Simulation summary

crystal  space group  system  functional  calculated band gap [eV]  experimental value
RbGeBrI$_2$  Cm  uniaxial strain ε = +1.2% along [001]  PBE0  2.10  -
TiTa$_2$Nb$_3$N$_6$  P3m1  +0.8% isotropic strain within the (0001) plane  DFT (PBEsol)  0.00  -
barium indium oxide  Ima2  uniaxial strain ε = +1% along [100]  HSE06@PBE  2.24  Ba2In2O5 (Ima2): optical gap 2.94 eV (at an unstated temperature, by diffuse reflectance spectroscopy, on a polycrystal)
Nb$_2$CN  R$\bar{3}$m  uniaxial strain ε = +0.8% along [0001]  DFT (PBE)  0.00  -
thorium hexaboride  Pm$\bar{3}$m  -1.6% isotropic strain within the (001) plane  optB86b-vdW  0.00  unstrained ThB6 (CaB6 type, Pm-3m): band gap 0 eV (a metal, no gap)
boron monophosphide  P$\bar{6}$m2  +2% biaxial strain in (0001), no Poisson relaxation  rev-vdW-DF2  0.65  unstrained BP (F-43m): band gap 2.0 eV (298 K)
ordered MnSe$_{0.5}$Te$_{0.5}$  P$\bar{6}$m2  -1% isotropic strain within the (11$\bar{2}$0) plane  DFT (PBE)  0.00  MnSe0.5Te0.5 (alloy, P63mc): band gap 2.7 eV (film, UV-visible optical transmission)
L12 Ni3Pt  Pm-3m  -  r2SCAN meta-GGA  0.00  -
beta-tritin tetranitride  -  -  HSE06@PBE  1.46  Sn3N4 (γ, spinel, Fd-3m): band gap 1.55 eV
rhombohedral bismuth iron oxide  R3c  external pressure of 8 GPa  SCAN  1.67  -
Cs$_2$PbSnBr$_6$  P4/mmm  -2.4% isotropic strain within the (110) plane  PBE0  2.24  -
ordered Ge$_{0.5}$Si$_{0.5}$O$_2$  Cmmm  uniaxial strain ε = +0.5% along [100]  HSE06 hybrid DFT  4.34  -
HfMo2N3  P63/mmc  +2% biaxial strain in the (11-20) plane  DFT (PBE)  0.00  -
MoSnS$_3$Se  P3m1  -  HSE06 hybrid DFT  0.00  -
Pd$_2$Co$_3$  R$\bar{3}$m  +1.6% biaxial strain in (001), no Poisson relaxation  DFT-LDA  0.00  -
CoNiGeSi  Pmc2$_1$  -4.5% strain along [100], no Poisson relaxation  rev-vdW-DF2  0.00  -
Pb$_2$TiSnO$_6$  P4/mmm  -  r2SCAN meta-GGA  2.81  -
Ge$_2$Y$_2$Te$_5$  P$\bar{3}$m1  +0.75% isotropic strain within the (0001) plane  DFT-LDA  0.78  -
TiRuV$_4$W$_2$O$_{20}$  Pm  uniaxial strain ε = +2.4% along [001]  r2SCAN meta-GGA  0.15  -
TlHClF  Ima2  -  HSE06 hybrid DFT  3.75  -
AlCoNi  P3m1  with the lattice vectors of FeCoNi  DFT (PBE)  0.00  -
GeSe  -  sheet  DFT (PBEsol)  0.84  -
cobaltous sulfate  Cmcm  external pressure of 1.5 GPa  r2SCAN meta-GGA  1.55  -
cubic indium digermanate  -  -  PBE+D3(BJ)  1.36  In2Ge2O7 (C2/m): band gap 4.43 eV
wurtzite indium monoantimonide  P6$_3$mc  +3% isotropic strain within the (11$\bar{2}$0) plane  RPBE  0.00  unstrained InSb (ZnS type, F-43m): band gap 0.17 eV (298 K)
RhSn  P6$_3$/mmc  -  DFT (PBEsol)  0.00  -
half-Heusler IrMnSb  -  +1.5% isotropic strain within the (111) plane  DFT (PBEsol)  0.00  -
Ga$_2$AlP$_2$As  P3m1  external pressure of 4 GPa  GW (G0W0 from PBE)  2.00  -
GeSi$_2$O$_6$  C222  uniaxial strain ε = +3% along [001]  BLYP  4.47  -
beta-tetraphosphorus pentasulfide  -  external pressure of 2 GPa  r²SCAN+D3(BJ)  2.36  -
LiAg$_2$  Fd$\bar{3}$m  -2% isotropic strain within the (001) plane  DFT (PBE)  0.00  -
ordered Sn$_{0.25}$Si$_{0.75}$O$_2$  Fmm2  -  HSE06@PBE  5.39  -